At the DFT (r2SCAN) level, Mn2Fe2RhZn [P4/nmm, No. 129] shows a formation energy of -0.17 eV per atom.
According to DFT (r2SCAN), cubic spinel CoV2O4 has a density of 5.14 g/cm³, an energy above competing phases of 13 meV/atom, a cohesive energy of 5.89 eV/atom and a states at Fermi level of 0.57 per eV per atom. As measured, CoV2O4 (Fd-3m) has a density of 4950 kg/m³.
According to r²SCAN+U+rVV10, chromium arsenate (CrAsO4) [Cmmm, No. 65] has a density of 5.59 g/cm³ and an energy above competing phases of 19 meV/atom.
According to DFT (r2SCAN), TmHfNi4 [F-43m, No. 216] (remark: 4f levels left out) has a calculated band gap of 0.00 eV.
At the DFT (r2SCAN) level, Mg2RhAu [Fm-3m, No. 225] shows a volume of 15.8 Å³ per atom.
At the r²SCAN+U level, vanadium dioxide(M2) [C2/m, No. 12] shows a formation energy of -2.46 eV per atom. Measurements on VO2 (P21/c) find a formation enthalpy of -716.1 kJ/mol (298 K).
According to DFT-PBE, NiMnF6 [Fm-3m] has a density of 3.41 g/cm³, an energy above competing phases of 23 meV/atom and a cohesive energy of 4.04 eV/atom.
According to DFT (r2SCAN), LuVGe [I4/mmm, No. 139] has a volume of 18.3 Å³ per atom.
At the r²SCAN+U level, Ba4CrF10 [P-1, No. 2] (remark: the magnetic order is undecided) shows a largest atomic moment of 3.04 μB, a magnetisation of 0.18 T and a lead of parallel spins over the best other order of -0.1 meV per magnetic atom.
According to r²SCAN+rVV10, FeCoPt2 [I-4m2, No. 119] has a formation energy of -0.20 eV per atom.
At the hybrid DFT (HSE06) level, NBBF (NaBe2(BO3)F2) [R32, No. 155] shows a volume of 10.8 Å³ per atom. Experimentally, NaBe2(BO3)F2 (C2) has a volume of 10.66 Å³/atom (diffraction).
According to DFT (r2SCAN), Na3Co3Ge2O10 [C2/m, No. 12] has a volume of 10.5 Å³ per atom.
At the r²SCAN+U level, CrTiTaO6 [P42nm, No. 102] shows a largest atomic moment of 2.43 μB, a magnetisation of 0.00 T and a lead of parallel spins over the best other order of -3 meV per magnetic atom.
At the r²SCAN+rVV10 level, Cs2SnI2Cl2 [Fmm2, No. 42] shows a net magnetic moment of 0.00 μB per atom.
At the r²SCAN+U level, Co6OF11 [Amm2, No. 38] shows a swelling on filling with Li of 5.4 %, a mean voltage on filling with Li of 2.96 V, a mean binding energy of Li in the voids of 2.96 eV per atom, an energy above rivals once filled with Li of 64 meV per atom and a mean voltage of filling it with Li of 2.96 V.
According to r²SCAN+U, ZnCrF6 [R-3, No. 148] (element: Li) has a mean voltage of filling it with Li of 5.18 V and a capacity on filling it with Li of 112 mAh/g.
At the DFT (r2SCAN) level, PtIrO4 [Cmmm] shows a volume of 10.8 Å³ per atom.
According to r²SCAN+U, Li2MnO2F [C2/m, No. 12] has a calculated least direct gap of 1.98 eV.
According to r²SCAN+rVV10, cadmium tellurite (CdTeO3) [Pnma, No. 62] has a bulk modulus of 88 GPa.
According to r²SCAN+rVV10, Cs3IO(IO3)2 [P1, No. 1] has a density of 5.06 g/cm³ and a cohesive energy of 3.13 eV/atom.
According to DFT (r2SCAN), ThGeN3 [P21/c, No. 14] has a volume of 12.9 Å³ per atom.
According to DFT (r2SCAN), Sc2CoCuSn2 [P3m1, No. 156] has a spin polarisation of a current along its best direction of 0.0 %, a largest altermagnetic splitting of 0.00 eV and a mean altermagnetic splitting of 0.000 eV.
According to DFT (r2SCAN), Li3AuSe2 [Ibam, No. 72] has a density of 5.33 g/cm³, an energy above competing phases of 2 meV/atom and a cohesive energy of 3.29 eV/atom.
According to r²SCAN+rVV10, tungsten sulfoselenide (WSeS) [Pnma, No. 62] has a formation energy of -0.76 eV per atom.